Simulation summary

| crystal | symmetry | functional | bulk modulus K [GPa] | measured |
|---|---|---|---|---|
| Sc3In7 | No. 12 | r2SCAN meta-GGA | 67 | - |
| CaLa8Rh4 | C2/m | r2SCAN meta-GGA | 32 | - |
| Sc5Ru3 | No. 123 | r2SCAN meta-GGA | 95 | - |
| AgAu14Al | No. 123 | r2SCAN meta-GGA | 151 | - |
| La3Cu2Zn2Si4 | No. 71 | r2SCAN meta-GGA | 91 | - |
| PoO2 | No. 225 | r2SCAN meta-GGA | 185 | - |
| CuGaCl4 | No. 112 | r2SCAN meta-GGA | 14 | - |
| ordered Ta0.5Nb0.5SiAs | No. 99 | r2SCAN meta-GGA | 164 | - |
| LiTaSiO5 | No. 14 | r2SCAN meta-GGA | 135 | - |
| SrCaMnF6 | No. 149 | r2SCAN+U | 65 | - |
| Li2CuW2O8 | No. 2 | r2SCAN meta-GGA | 91 | - |
| C20H18N4 | P-1 | r2SCAN+rVV10 | 14 | - |
| Ni3RhAl4 | No. 123 | r2SCAN meta-GGA | 186 | - |
| Sr3MgGe2 | Ibam | r2SCAN meta-GGA | 31 | - |
| MgGa2Bi | P4/mmm | r2SCAN meta-GGA | 46 | - |
| Fe2Ni | No. 12 | r2SCAN meta-GGA | 184 | Fe2Ni (alloy, Fm-3m): bulk modulus 101.6 GPa (298 K, adiabatic) |